{"formula": "U2Cr3Si", "sg": "No. 194", "xc": "r²SCAN", "density of electronic states g(E) within roughly 0.4 eV on either side of the Fermi level [states/eV per atom]": 1.346}
{"formula": "Y2NiGe3", "sg": "No. 191", "case": "+3% biaxial strain in the (11-20) plane", "xc": "PBEsol", "theoretical energy gap [eV]": 0.0}
{"formula": "TiSi2-type RuAl2", "case": "-2% biaxial strain in the (001) plane", "xc": "PBEsol+DMFT", "maximum long-time d-shell magnetic moment in the paramagnetic phase [μB]": 0.000, "largest instantaneous d-shell magnetic moment [μB]": 1.392}
{"formula": "TaNbNi", "sg": "P4/nmm", "xc": "PBEsol", "second-order elastic constant C33 [GPa]": 326.3, "second-order elastic constant C44 [GPa]": 67.88, "νH": 0.353, "polycrystalline longitudinal elastic wave velocity vl [km s⁻¹]": 4.966, "isotropic aggregate VS [km s⁻¹]": 2.364, "elastic Debye temperature θD [K]": 319.9}
{"formula": "Sc2TaCo", "sg": "No. 44", "xc": "HSE06", "cell volume per atom [Å^3/atom]": 18}
{"formula": "B5PN2Sb2", "sg": "No. 44", "xc": "PET-OMAD-S (machine-learned potential)", "lowest zone-center optical phonon frequency (negative if imaginary) [cm⁻¹]": -130.9}
{"formula": "CaRh2O6", "sg": "P-31m", "case": "on the lattice of SrRh2O6", "xc": "r²SCAN", "net magnetization [Bohr magnetons per atom]": 0.4}
{"formula": "YbMn2Ge2", "sg": "No. 139", "case": "+1.6% biaxial strain in the (001) plane", "xc": "SCAN+rVV10", "remark": "not the ground state; 4f moments left out", "density of electronic states g(E) within roughly 0.2 eV on either side of the Fermi level [states/eV per atom]": 0.422, "spin polarization around the Fermi energy [%]": -10.12, "highest spin moment of any atom [μB]": 3.885, "observed": "YbMn2Ge2 (I4/mmm): ordered moment 3.03 μB (for Mn, at 10 K, by neutron diffraction, on a powder)"}